Simulation summary

With PBEsol, we obtain for gadolinium orthoferrite perovskite a static dielectric constant κ of 61. Experimentally, CuFe2O4 (phase not stated) has a static permittivity of 9.24 (polycrystal, real part at 4.55 GHz). With r2SCAN, with HSE06's ε∞, we obtain for inverse spinel copper(II) ferrite [Imma] a static dielectric constant κ of 18. When SrSe (Fm-3m) is measured, the static permittivity is 8.5. With B3LYP, we obtain for rock-salt SrSe [Fm-3m] a static dielectric constant κ of 11. Calculations on CdCl2-type nickel dichloride with revPBE+D3 (remark: D3 may have made this false) yield a static dielectric constant κ of 7. Calculations on MgGa2S4 [C2/c] with LDA yield a static dielectric constant κ of 10. As measured, SmScO3 (Pnma) has a static permittivity of 24 (capacitance at room temperature). Calculations on perovskite samarium scandate with RPBE yield a static dielectric constant κ of 30. Calculations on orthorhombic copper germanate with revPBE (remark: it relaxed far from the starting structure) yield a static dielectric constant κ of 6. Experiment gives NiI2 (R-3m) a static permittivity of 6.2 (along c, infrared reflectivity). With r2SCAN+D3, with HSE06's ε∞, we obtain for CdCl2-type nickel diiodide a static dielectric constant κ of 7. Measurements on LiBaF3 (Pm-3m) find a static permittivity of 11.71 (cubic). Calculations on cubic perovskite lithium barium fluoride with r2SCAN0 yield a static dielectric constant κ of 12. As measured, LiMgVO4 (Cmcm) has a static permittivity of 9.1 (microwave dielectric measurement). With HSEsol, we obtain for LiMgVO4 [Cmcm] a static dielectric constant κ of 9. As measured, LiMgPO4 (Pnma) has a static permittivity of 6.4 (ceramic, sintered at 950 C for 2 h). With PBE0, we obtain for LiMgPO4 [Pnma] a static dielectric constant κ of 8. Measurements on LiBa4Ta3O12 (8H) find a static permittivity of 28 (polycrystal, 298 K). With r2SCAN+rVV10, we obtain for 8H hexagonal perovskite LiBa4Ta3O12 a static dielectric constant κ of 33. When CdS (P63mc) is measured, the static permittivity is 9.53 (compressional-mode transducer orientation). Calculations on wurtzite CdS [P63mc] with r2SCAN+D4 yield a static dielectric constant κ of 9. Experimentally, SrGeO3 (Pm-3m) has a static permittivity of 100 (perovskite, approximate, powdered compact, capacitance at 100 kHz, decompressed high-pressure phase, far-IR reflectivity and capacitance). With r2SCAN+D4, we obtain for cubic perovskite strontium germanate a static dielectric constant κ of 20. Measurements on B4C (rhombohedral, R-3m) find a static permittivity of 10. With PBEsol, we obtain for monoclinic boron carbide [Cm] a static dielectric constant κ of 8. Measurements on KMgF3 (Pm-3m) find a static permittivity of 5.98. Calculations on perovskite potassium magnesium trifluoride [Pm-3m] with RPBE yield a static dielectric constant κ of 8. Experimentally, Ca4GdO(BO3)3 (Cm) has a static permittivity of 10.4 (along c, free permittivity ε33). Calculations on monoclinic gadolinium calcium oxoborate [Cm] with BLYP yield a static dielectric constant κ of 12. Experimentally, YVO4 (I41/amd) has a static permittivity of 9.9 (polycrystal, microwave dielectric measurement). With HSEsol, we obtain for YVO4 [I41/amd] a static dielectric constant κ of 11. In the lab, CaSi2B2O8 (Pnma) shows a static permittivity of 6.74 (by parallel-plate capacitance, on a single crystal). Calculations on CaSi2B2O8 [Pnma] with RPBE yield a static dielectric constant κ of 8. Experiment gives ZnSe (F-43m) a static permittivity of 9.1 (cubic, 300 K). Calculations on zinc-blende ZnSe [F-43m] with PBE+D3 yield a static dielectric constant κ of 10. As measured, TbFeO3 (Pnma) has a static permittivity of 21.7 (orthorhombic perovskite, single crystal, along c, 300 K, infrared reflectivity fit). With revPBE+D3, we obtain for TbFeO3 [Pnma] a static dielectric constant κ of 46. As measured, CaO (Fm-3m) has a static permittivity of 11.8 (283 K, dielectric measurement at 2 MHz). With r2SCAN+D3, we obtain for lime (calcia) a static dielectric constant κ of 14. When CuBr (F-43m) is measured, the static permittivity is 7.9 (sphalerite). Calculations on gamma-cuprous bromide with r2SCAN0 yield a static dielectric constant κ of 6. Experiment gives TbPO4 (I41/amd) a static permittivity of 8.5 (ceramic, microwave frequency). With HSE06+D3, we obtain for TbPO4 [I41/amd] a static dielectric constant κ of 8. In the lab, CaSe (Fm-3m) shows a static permittivity of 7.8. Calculations on B1 calcium selenide with r2SCAN+D4 yield a static dielectric constant κ of 11. As measured, Li2CO3 (C2/c) has a static permittivity of 4.9 (291 K, at 200 kHz). Calculations on zabuyelite (lithium carbonate) [C2/c] with r2SCAN yield a static dielectric constant κ of 5. Experiment gives BaHo2ZnO5 (Pnma) a static permittivity of 17.2 (ceramic, at 9.8 GHz). With r2SCAN+rVV10, we obtain for orthorhombic BaHo2ZnO5 [Pnma] a static dielectric constant κ of 18. When GaSb (F-43m) is measured, the static permittivity is 15.7 (zincblende, 298 K). Calculations on zinc-blende gallium antimonide with r2SCAN+D3 yield a static dielectric constant κ of 16. With r2SCAN+D4, we obtain for monoclinic aluminum molybdate [P2_1/c] a static dielectric constant κ of 7. In the lab, SrO (Fm-3m) shows a static permittivity of 13.3 (273 K, dielectric measurement at 2 MHz). Calculations on NaCl-type strontia with revPBE yield a static dielectric constant κ of 23. Measurements on RbMnF3 (Pm-3m) find a static permittivity of 7.1 (single crystal, infrared reflectivity at room temperature). Calculations on perovskite rubidium manganese trifluoride with HSEsol yield a static dielectric constant κ of 8. As measured, K2CrO4 (Pnma) has a static permittivity of 7.3 (298 K, at 60 MHz). Calculations on beta-potassium chromate(VI) with HSEsol yield a static dielectric constant κ of 8.